{"formula": "Cd6MgS7", "sg": "R3m, No. 160", "xc": "PET-MAD-S 1.6 (machine-learned potential)", "Hill shear modulus [GPa]": 15.14, "VRH-averaged elastic modulus E [GPa]": 41.90, "c11 [GPa]": 85.77, "c12 [GPa]": 49.28, "c13 [GPa]": 44.22, "c33 [GPa]": 92.61}
{"formula": "SrZnPt2Sn", "sg": "I-4m2, No. 119", "xc": "PET-MAD-S 1.6 (machine-learned potential)", "Hill shear modulus [GPa]": 27.38, "VRH-averaged elastic modulus E [GPa]": 74.80, "c11 [GPa]": 118.4, "c12 [GPa]": 66.57, "c13 [GPa]": 84.98, "c33 [GPa]": 140.5}
{"formula": "CdAl2SeTe3", "sg": "P1, No. 1", "xc": "MACE-MPA-0 (machine-learned potential)", "Hill shear modulus [GPa]": 16.67, "VRH-averaged elastic modulus E [GPa]": 42.33, "ν (Hill average)": 0.270, "speed of sound (longitudinal, polycrystalline) [km/s]": 3.381, "polycrystalline transverse sound velocity [km/s]": 1.898, "Debye temperature from elastic constants [K]": 197.6}
{"formula": "TiNbMoPt", "sg": "F-43m, No. 216", "xc": "SevenNet-l3i5 (machine-learned potential)", "Hill shear modulus [GPa]": 40.70, "VRH-averaged elastic modulus E [GPa]": 115.0, "c11 [GPa]": 250.9, "c12 [GPa]": 201.6, "c44 [GPa]": 56.90, "ν (Hill average)": 0.412}
{"formula": "Zr2AuAl2", "sg": "P4/mbm, No. 127", "xc": "PET-OMat-S (machine-learned potential)", "Hill shear modulus [GPa]": 77.34, "VRH-averaged elastic modulus E [GPa]": 188.0, "c11 [GPa]": 201.8, "c12 [GPa]": 77.20, "c13 [GPa]": 66.94, "c33 [GPa]": 170.4}
{"formula": "RbK2I3", "sg": "P-3m1, No. 164", "xc": "SevenNet-l3i5+D3(BJ) (machine-learned potential)", "Hill shear modulus [GPa]": 3.24, "VRH-averaged elastic modulus E [GPa]": 8.88, "c11 [GPa]": 16.69, "c12 [GPa]": 6.95, "c13 [GPa]": 11.17, "c33 [GPa]": 11.86}
{"formula": "Cu2AuSbSe4", "sg": "I-42m, No. 121", "xc": "PET-OMat-S (machine-learned potential)", "Hill shear modulus [GPa]": 16.86, "VRH-averaged elastic modulus E [GPa]": 46.17, "c11 [GPa]": 73.33, "c12 [GPa]": 51.91, "c13 [GPa]": 52.08, "c33 [GPa]": 70.45}
{"formula": "Ga3AlPBi3", "sg": "Pmm2, No. 25", "xc": "PET-OMAD-S (machine-learned potential)", "Hill shear modulus [GPa]": 21.67, "VRH-averaged elastic modulus E [GPa]": 56.43, "ν (Hill average)": 0.302, "speed of sound (longitudinal, polycrystalline) [km/s]": 3.417, "polycrystalline transverse sound velocity [km/s]": 1.821, "Debye temperature from elastic constants [K]": 198.5}
{"formula": "MnPd5", "sg": "P4/mmm, No. 123", "xc": "MACE-MPA-0 (machine-learned potential)", "remark": "not the ground state", "Hill shear modulus [GPa]": 49.73, "VRH-averaged elastic modulus E [GPa]": 133.7, "c11 [GPa]": 214.0, "c12 [GPa]": 78.53, "c13 [GPa]": 132.6, "c33 [GPa]": 172.8}
{"formula": "TiNbAu", "sg": "P4/nmm, No. 129", "xc": "SevenNet-l3i5 (machine-learned potential)", "Hill shear modulus [GPa]": 20.11, "VRH-averaged elastic modulus E [GPa]": 57.45, "c11 [GPa]": 147.9, "c12 [GPa]": 116.0, "c13 [GPa]": 132.6, "c33 [GPa]": 175.1}
{"formula": "GdIr3Pt2", "sg": "P6/mmm", "xc": "MACE-MPA-0 (machine-learned potential)", "Hill shear modulus [GPa]": 84.74, "VRH-averaged elastic modulus E [GPa]": 224.6, "c11 [GPa]": 306.4, "c12 [GPa]": 158.9, "c13 [GPa]": 148.1, "c33 [GPa]": 417.8}
{"formula": "Li5Cd4", "sg": "P-3m1, No. 164", "xc": "MACE-MPA-0 (machine-learned potential)", "Hill shear modulus [GPa]": 16.55, "VRH-averaged elastic modulus E [GPa]": 41.37, "c11 [GPa]": 61.05, "c12 [GPa]": 15.93, "c13 [GPa]": 6.02, "c33 [GPa]": 69.63}
{"formula": "half-Heusler magnesium silver antimonide", "xc": "PET-OMAD-S (machine-learned potential)", "Hill shear modulus [GPa]": 15.12, "VRH-averaged elastic modulus E [GPa]": 41.95, "c11 [GPa]": 69.08, "c12 [GPa]": 58.22, "c44 [GPa]": 29.11, "highest Γ-point phonon frequency of the simulation cell [1/cm]": 194.4, "experiment": "MgAgSb (I-4c2): Young's modulus 55 GPa (polycrystal, nanostructure, indentation)"}
{"formula": "TiSiO4 (titanium orthosilicate)", "sg": "P6_3mc, No. 186", "xc": "PBEsol", "Hill shear modulus [GPa]": 25.76, "VRH-averaged elastic modulus E [GPa]": 71.98, "c11 [GPa]": 153.8, "c12 [GPa]": 103.0, "c13 [GPa]": 93.70}
{"formula": "SrCa2O3", "sg": "Immm, No. 71", "xc": "MACE-MPA-0+D3(BJ) (machine-learned potential)", "Hill shear modulus [GPa]": 37.28, "VRH-averaged elastic modulus E [GPa]": 98.03, "ν (Hill average)": 0.315, "speed of sound (longitudinal, polycrystalline) [km/s]": 6.036, "polycrystalline transverse sound velocity [km/s]": 3.138, "Debye temperature from elastic constants [K]": 416.9}
{"formula": "InGa2Al2N5", "sg": "I-4m2, No. 119", "xc": "PBEsol", "Hill shear modulus [GPa]": 93.13, "VRH-averaged elastic modulus E [GPa]": 238.4, "c11 [GPa]": 338.4, "c12 [GPa]": 58.94, "c13 [GPa]": 146.3}